Calculated properties

Crystal, Space group, System, experiment, Method, Calculated minimum vertical band gap [eV]
silicon(IV) oxide (SiO2), #40, -, "SiO2 (P42/mnm): optical gap = 8.75 eV (single crystal, 290 K, optical absorption threshold)", HSE06@PBE, 7.575
α-NaS, P-62m, -, -, HSEsol, 2.761
CdPb5O6, -, 2D sheet, -, HSE06@PBE, 3.282
Rb2PtC2, #164, -, -, PBEsol, 1.051
AuBr, P42/ncm, +1.2% biaxial strain in the (001) plane, -, r2SCAN+D3(BJ), 1.933
Mg2ZrGeO6, #146, -, -, r2SCAN0, 7.200
MgBe2P2, #164, "-2.4% strain along [11-20], no Poisson relaxation", -, PBE, 3.074
zincblende boron monophosphide, #216, -, "BP (F-43m): smallest direct gap = 4.25 eV (film, photo- and electroreflectance)", PBE, 3.398
GaBP2, #115, -, -, r2SCAN+D4, 0.971
Ge2ZrHfO6, #123, -, -, HSEsol, 2.455
Zr2SnGeO8, #121, -, -, HSE06, 4.007
ordered WS1.25Se0.75, #6, +0.5% isotropic strain within the (001) plane, -, PBE+D3(BJ), 1.124